| Formula | Symmetry | Case | Method | Remark | Result | experiment |
|---|---|---|---|---|---|---|
| La₂S₂Te | Immm | - | DFT (r2SCAN) | - | E_f -2.29 eV per atom | - |
| MoNi₂Al | P4/mmm | - | PET-OMAD-S (machine-learned potential) | without LO-TO splitting | top zone-centre optical mode 337 cm-1 | - |
| dehydroxylated pyrophyllite (Al₂Si₄O₁₁) | - | under biaxial strain of +2.25% in the (001) plane | r2SCAN+D3(BJ) | - | calculated smallest direct gap 4.809 eV | - |
| PdSiTe | F-43m | - | hybrid DFT (HSE06) | - | Poisson's ratio (Voigt–Reuss–Hill average) 0.445; polycrystalline P-wave velocity 4.003 km/s; isotropic aggregate VS 1.262 km/s; θD^el 155.0 K | - |
| In₂SeBr₂Cl₂ | Fmmm | - | SCAN+rVV10 | - | calculated energy gap 1.19 eV | - |
| La₄NAsSb₂ | P2/m | - | hybrid DFT (HSE06) | - | density of states within about 0.2 eV of the Fermi energy 0.093 states/eV per atom | - |
| B2 RuAl | - | - | WC | - | density of states within about 0.4 eV of the Fermi energy 0.771 states/eV per atom | - |
| MgLaNO | P4/mmm | - | DFT (r2SCAN) | - | E_f -1.96 eV per atom | - |
| cubic antiperovskite Sr3SiO | Pm-3m | - | HISS+SOC | - | calculated energy gap 0.42 eV | Sr3SiO (Pnma): band gap 0.84 eV (powder, diffuse reflectance) |
| WGe₂ | Fddd | - | MS2 | - | volume per atom 14.9 Å3/atom | - |
| HfPt₂S₅Se | P3m1 | - | HISS | - | calculated smallest direct gap 2.208 eV | - |
| TaTiCN | P6̄m2 | - | DFT (PBEsol) | - | isotropic aggregate VS 3.446 km/s; θD^el 524.0 K | - |
| Ag₂HgSnS₃Se | Cm | - | hybrid DFT (HSE06) | - | calculated energy gap 0.83 eV | - |
| TiAuGa | F4̄3m | - | DFT (PBEsol) | - | volume per atom 18.2 Å3/atom | - |
| YPd | Cmcm | - | vdW-DF | without LO-TO splitting | top zone-centre optical mode 158 cm-1 | - |
| HfRuCoAl | F4̄3m | lattice fixed to that of HfRuIrAl | PBEsol+DMFT | - | maximum long-time d-shell magnetic moment in the paramagnetic phase 0.000 Bohr magnetons; largest instantaneous d-shell magnetic moment 1.428 Bohr magnetons; mass enhancement factor 1.299 | - |